Lattice constant c: theory against experiment

### La2GeI2 (P-3m1)
| source | value | notes |
|---|---|---|
| expt. | 10.868 Å | - |
| r²SCAN+D3(BJ) | 10.9 Å | calculated |

### Ti5Ga3 (I4/mcm)
| source | value | notes |
|---|---|---|
| expt. | 5.054 Å | D8_m (W5Si3 type) |
| r2SCAN | 4.955 Å | calculated |

### Zr3Ir (I-42m)
| source | value | notes |
|---|---|---|
| expt. | 5.662 Å | diffraction |
| r2SCAN | 5.725 Å | calculated |

### Y2CuO4 (I4/mmm)
| source | value | notes |
|---|---|---|
| expt. | 11.72 Å | powder, X-ray diffraction |
| PBEsol | 11.55 Å | calculated |